First-principles data

Calculations on K<sub>2</sub>RbOCl in P4/mbm with r2SCAN-L yield a calculated bandgap of 1.15 eV.
Calculations on a (10-10)-oriented surface of intermetallic Y<sub>4</sub>AuCu<sub>2</sub>Zn in R-3m (7.1 Å thick film) with BLYP yield a work function Φ of 2.09 eV.
Calculations on a (110)-oriented surface of Sc<sub>5</sub>CN<sub>4</sub> in I4/m (10.1 Å thick film) with HISS yield a density of electronic states g(E) within roughly 0.2 eV on either side of the Fermi level of 0.174 states/eV per atom.
With HSE06, we obtain for the indium gallium sulfide InGaS<sub>2</sub> in P2<sub>1</sub>/m a mean atomic volume of 29.1 A^3/atom.
Calculations on the neutral O interstitial (O<sub>i</sub>) in intermetallic SrAg<sub>5</sub> in F-43m (24 atoms/cell) with SCAN yield a density of electronic states g(E) within roughly 0.4 eV on either side of the Fermi level of 0.328 states/eV per atom.
Calculations on the (110) surface of Ta5Ru3 in P4/mmm (6.7 Å film) with PBEsol yield a density of electronic states g(E) within roughly 0.2 eV on either side of the Fermi level of 0.961 states/eV per atom.
With r2SCAN, we obtain for Pb substituting for Ta in Ta3Sn in Pm-3n (1 in 24) an a of 5.317 Å, a doped-site bond distance d<sub>avg</sub>, averaged over the 14 nearest neighbours of 3.169 Å and a ΔV<sub>atom</sub>/V<sub>atom</sub> of 1.362 %.
Calculations on intermetallic PdPt<sub>7</sub>Sn in Imm2 with r2SCAN yield a density of electronic states g(E) within roughly 0.4 eV on either side of the Fermi level of 0.918 states/eV per atom and a ΔE<sub>mix</sub> vs. I4/mmm Pd<sub>8</sub>Sn and I4/mmm Pt<sub>8</sub>Sn of -0.902 meV/atom.
Calculations on a (100)-oriented surface of In<sub>5</sub>As<sub>4</sub>Sb in Imm2 (6.6 Å thick film) with HSE06 yield an ionisation energy of 5.21 eV.
Calculations on a (11-20) surface slab of intermetallic La<sub>2</sub>Rh (≈8 Å thick, La → Y substitution at the outermost La sites) with HSE06 yield a density of electronic states g(E) within roughly 0.2 eV on either side of the Fermi level of 0.902 states/eV per atom.
When undoped SnZnO3 (R-3) is measured, the band gap is 3.7 eV (powder, optical absorption). With HSE06, we obtain for Zn-site Rh (Rh<sub>Zn</sub>) in ilmenite-type SnZnO<sub>3</sub> in R-3 (site fraction 1/8) (remark: doubtful: a missing or small moment may come from starting with too little spin, or none) a calculated widest band gap in the vicinity of the Fermi level of 2.144 eV and a calculated gap between the highest occupied and lowest unoccupied levels of 0.000 eV.
With r2SCAN, we obtain for a neutral missing Mo atom (v<sub>Mo</sub>) (next to 6 N) in Mo<sub>2</sub>Ta<sub>2</sub>CN<sub>3</sub> in P3m1 (32 atoms/cell) a density of electronic states g(E) within roughly 0.4 eV on either side of the Fermi level of 0.274 states/eV per atom.
With r2SCAN, we obtain for a (100)-oriented surface of GaIn<sub>2</sub>Te<sub>2</sub>Se in Imm2 (8.4 Å thick film) a mean NN distance of 2.774 Å, a vertical distance between the film's topmost and bottommost nuclei of 7.002 Å and a shortest interatomic distance d<sub>min</sub> of 2.569 Å.
Calculations on intermetallic Ta<sub>3</sub>WRu<sub>2</sub> in P4/mmm with r2SCAN yield an a of 3.189 Å and a lattice parameter c of 9.498 Å.
Calculations on MgLi<sub>2</sub>GeTe<sub>4</sub> in I-4 with r2SCAN yield an a of 6.463 Å and a lattice parameter c of 12.07 Å.
With PET-OMat-S (machine-learned potential), we obtain for a (110)-oriented surface of intermetallic Ti<sub>4</sub>Fe<sub>5</sub>Ga in P4/mmm (6.2 Å thick film) a γ<sub>surf</sub> of 2.36 J m-2.
Calculations on HgCd<sub>4</sub>S<sub>4</sub>Te in Cm with HISS (remark: doubtful) yield a reciprocal of the direction-averaged inverse hole effective mass of 0.494 m_e.
With HSE12s, we obtain for the indium aluminum antimonide In<sub>3</sub>Al<sub>2</sub>Sb<sub>5</sub> in I-4m2 a calculated bandgap of 1.02 eV.
With r2SCAN, we obtain for MgPt3 in Pm-3m a density of electronic states g(E) within roughly 0.4 eV on either side of the Fermi level of 0.744 states/eV per atom, a Hill-averaged shear modulus G<sub>H</sub> of 88.55 GPa, a modulus of elasticity (Hill average) of 232.3 GPa, an elastic stiffness coefficient c<sub>11</sub> of 287.0 GPa, an elastic stiffness coefficient c<sub>12</sub> of 164.8 GPa and an elastic stiffness coefficient c<sub>44</sub> of 113.6 GPa.
Calculations on a (110)-oriented surface of L21 InPd<sub>2</sub>Mn (6.7 Å thick film) with HSE06 (remark: doubtful) yield a spin polarisation near the Fermi level of -18.29 %.
With PET-OMat-S (machine-learned potential), we obtain for intermetallic Co<sub>2</sub>NiAl<sub>3</sub> in P3m1 a ΔH<sub>f</sub> of -0.19 eV/atom.
Calculations on CaMgGe4O10 in Pmc21 with PBEsol yield a ΔH<sub>f</sub> of -2.12 eV/atom.
With r2SCAN+rVV10, we obtain for B-site Ga (Ga<sub>B</sub>) in Mn<sub>2</sub>LaBSi<sub>2</sub> in P4/mmm (site fraction 1/4) a density of electronic states g(E) within roughly 0.4 eV on either side of the Fermi level of 0.394 states/eV per atom, a spin polarisation near the Fermi level of -22.13 %, a cell spin magnetic moment of 21.68 μB and a highest spin moment of any atom of 2.983 μB.
Calculations on the titanium tin selenide Ti<sub>2</sub>Sn<sub>3</sub>Se<sub>10</sub> in C2/m with LDA (remark: doubtful: it includes the strain energy of another functional's geometry) yield a ΔH<sub>f</sub> of -0.61 eV/atom.